First-principles data

According to HSE06, Co2VSi2 (I4/mmm) (remark: without LO-TO splitting) has a top zone-centre optical mode of 587 cm-1.
According to optB88-vdW, infinite-layer SrCuO2 (P = 2 GPa) has an electronic density of states near the Fermi level (within about 0.2 eV) of 0.184 states/eV per atom and an average band velocity magnitude at EF of 6.603 10⁵ m/s.
According to MACE-MPA-0 (machine-learned potential), Sn6C5Si5 (P3m1) has a bulk modulus B of 95 GPa.
According to HSE06, CuPt (Pmma) has a bulk modulus B of 192 GPa.
At the LDA level, Li2YScTe4 (P2/m) shows a polycrystalline transverse sound velocity of 2.212 km s⁻¹ and a θD from the mean sound velocity of 248.7 K.
According to RPA@PBEsol, TaMnNi2 (I4/mmm) (remark: doubtful: it includes the strain energy of another functional's geometry) has a ΔHf of -0.17 eV atom⁻¹.
According to rSCAN, AuC6F5 (Cmcm) (remark: doubtful: it includes the strain energy of another functional's geometry) has a ΔHf of -0.72 eV atom⁻¹.
At the PET-OMat-S+D3(BJ) (machine-learned potential) level, C10H12Br2CuN4O2 (P-1) (P = 2 GPa) shows a mean atomic volume of 9.4 A^3/atom. Experiment gives C10H12Br2CuN4O2 (P-1) at ambient pressure a volume of 10.84 Å³/atom (123 K, diffraction).
At the r2SCAN+D3(BJ) level, naphthalene (C10H8) shows a mean atomic volume of 9.2 A^3/atom. In experiments on C10H8 (P21/c), the volume is 9.51 Å³/atom (293 K, diffraction).
At the PBEsol level, In5Al3N4Sb4 (R3m) shows a ΔHf of -0.02 eV atom⁻¹.
At the MACE-MPA-0 (machine-learned potential) level, NdBiSbO4I (I4/mmm) shows a mean atomic volume of 18.9 A^3/atom.
At the PET-OMAD-S (machine-learned potential) level, Sc5In4Ge (P4/mmm) shows a bulk modulus B of 72 GPa.
According to PBEsol, Ti3Ni3PtP4 (Cm) has a calculated Eg^dir of 0.768 eV.
According to SevenNet-l3i5+D3(BJ) (machine-learned potential), YTaN2O (P4mm) has a lowest Γ-point phonon frequency excluding acoustic modes (imaginary reported as negative) of 72.42 cm-1.
According to PBE+U, GeMn3NiO7 (P6_3) has a cell length a of 7.976 angstrom and a lattice parameter c of 4.938 angstrom.
According to LDA, La4SiGeBr4 (P2/m) (+1.2% shear strain between [100] and [010]) has a calculated Eg^dir of 0.190 eV.
At the r2SCAN+D3(BJ) level, tetragonal BiOBr (P4/nmm) (-3% biaxial strain in the (001) plane) shows a mean atomic volume of 20.6 A^3/atom. Measurements on unstrained BiOBr (P4/nmm) find a volume of 20.64 Å³/atom (diffraction).
At the r2SCAN-L level, Ruddlesden–Popper Sr3Ti2O7 (remark: doubtful: it includes the strain energy of another functional's geometry) shows a ΔHf of -3.31 eV atom⁻¹.
According to LDA, Zr8Cu2AsP (P4/m) has an electronic density of states near the Fermi level (within about 0.4 eV) of 0.938 states/eV per atom.
According to r2SCAN, CdMnSe2 (Cm) (under biaxial strain of -1.6% in the (001) plane) has a cell length a of 7.207 angstrom, a cell parameter along the b axis of 4.191 angstrom, a lattice parameter c of 7.432 angstrom, a theoretical density of 5.085 g/cc, an average nearest-neighbour interatomic distance of 2.554 angstrom and a shortest Mn–X distance (X in the first shell) of 2.530 angstrom.
According to AM05, Ti2Nb2IrCu (P4/mmm) (lattice fixed to that of Zr2Ti2IrCu) has an electronic density of states near the Fermi level (within about 0.2 eV) of 1.161 states/eV per atom.
At the PBEsol level, delafossite CuGaO2 (R-3m) (+2.25% shear deformation between [1-100] and [0001]) (remark: doubtful) shows a direction-averaged hole mass mh (harmonic mean) of 1.633 m_e.
At the r2SCAN level, Mn2N (Pbcn) (ferromagnetic) shows a net magnetic moment μ of 1.69 μB/atom.
At the PBEsol level, BaSbAs2 (C2/m) (+2.25% shear strain between [010] and [100]) shows an electronic density of states near the Fermi level (within about 0.2 eV) of 0.143 states/eV per atom, a strain-induced change in total energy of 1.278 meV/atom and a tangential stress of 0.634 GPa.